Pd₅SnSi (P4/mmm), Ge substituting for Si (Ge_{Si}), 1 of 4 replaced
functional: DFT (PBEsol)
substitution energy E_sub: 0.70 eV

ordered Mg₀.₅Cd₀.₅Se(010) slab (Cm), film 6.4 angstroms in thickness
functional: HSE06 hybrid DFT
E_vac − E_CBM: 3.48 eV

Ba3Sc2TaO9 (P-3m1)
functional: DFT-LDA
D(E) averaged from about 0.4 eV below to about 0.4 eV above E_F: 0.563 states/eV per atom

Ti2RuNi2Al5 (P4/mmm), (101) surface, 11.4 Å film
functional: r2SCAN meta-GGA
specific surface energy: 2.37 J m-2

ordered PbS₀.₅Se₀.₅ (Fmmm)
functional: r2SCAN meta-GGA
unit-cell edge length a: 8.589 Å
unit cell dimension b: 12.16 Å
lattice parameter c: 17.20 Å
crystal density: 7.773 g/cc
mean nearest-neighbour distance: 3.010 Å
shortest interatomic distance: 2.987 Å

HfCoNiSi₃ (R3m)
functional: HSE06 hybrid DFT
D(E) averaged from about 0.4 eV below to about 0.4 eV above E_F: 0.274 states/eV per atom

MgHf₄S₈ (C2/m), neutral vacant Hf site (Va_{Hf}) (site 2 of 2), periodic cell with 26 atoms
functional: AM05
D(E) averaged from about 0.4 eV below to about 0.4 eV above E_F: 0.035 states/eV per atom

barium oxide (BaO) (P6₃/mmc), (101̄0) surface plane, film 15.6 angstroms in thickness
functional: r2SCAN+D3(BJ)-ATM
E_vac − E_CBM: 0.81 eV
observed: BaO (Fm-3m): electron affinity = 0.57 eV (powder, quoted from Tsou and Hensley)